DFT results

At the r2SCAN+rVV10 level, Nd2MgSnO6 in P21/c shows a volume of 12.5 Å^3/atom.
According to r2SCAN+U, Al7MoO32W8 in Cm has a volume of 10.2 Å^3/atom.
At the DFT (r2SCAN) level, ordered Cd0.75Zn0.25O in Pmn21 shows a volume of 15.0 Å^3/atom.
At the DFT (r2SCAN) level, AuPd6Zr in P4/mmm shows a volume of 15.8 Å^3/atom.
At the DFT (r2SCAN) level, RhRu2 in Cmcm shows a volume of 13.6 Å^3/atom.
According to DFT (r2SCAN), Ca2LaO6Ta in Pc has a volume of 13.6 Å^3/atom.
According to DFT (r2SCAN), SrRhGe3 in I4mm has a volume of 20.1 Å^3/atom.
Measurements on Y3Au2 (P4/mbm) find a volume of 25.38 Å³/atom (293 K, diffraction). According to DFT (r2SCAN), Y3Au2 in P4/mbm has a volume of 25.3 Å^3/atom.
According to DFT (r2SCAN), GaN3Zr4 in P63/mmc has a volume of 14.1 Å^3/atom.
At the hybrid DFT (HSE06) level, Ca3GaAs3 in Pnma shows a volume of 24.7 Å^3/atom.
At the DFT (r2SCAN) level, Nb3C in Pmmn shows a volume of 15.3 Å^3/atom.
In experiments on CdS (F-43m), the volume is 24.81 Å³/atom (diffraction). According to r2SCAN+rVV10, zinc-blende CdS in F-43m has a volume of 25.0 Å^3/atom.
As measured, BiEr (Fm-3m) has a volume of 29.59 Å³/atom (diffraction). According to r2SCAN+rVV10, NaCl-type BiEr has a volume of 30.1 Å^3/atom.
At the r2SCAN+rVV10 level, ClIrPr in R-3m shows a volume of 25.6 Å^3/atom.
According to DFT (r2SCAN), Ba3Rh4Zn4 in I-43m has a volume of 22.3 Å^3/atom.
According to DFT (r2SCAN), Al5Mn2V in I4/mmm has a volume of 14.0 Å^3/atom.
At the DFT (r2SCAN) level, Ca2Pt3Si in R-3m shows a volume of 17.9 Å^3/atom.
According to r2SCAN+rVV10, Ba3Sn2 in P4/mbm has a volume of 42.2 Å^3/atom.
According to r2SCAN+rVV10, LaO3 in Cmcm has a volume of 13.2 Å^3/atom.
According to r2SCAN+rVV10, Rb2Te3Zr in P21/c has a volume of 38.2 Å^3/atom.
According to DFT (r2SCAN), IrPt3Al2 in Pmma has a volume of 14.4 Å^3/atom.
According to r2SCAN+U, Fe3Li5O10Ti2 in P1 has a volume of 9.2 Å^3/atom.
According to DFT (r2SCAN), Fe13Ir3 in P4/mmm has a volume of 12.5 Å^3/atom.
According to r2SCAN+rVV10, Sr3CdO in P4/mmm has a volume of 27.9 Å^3/atom.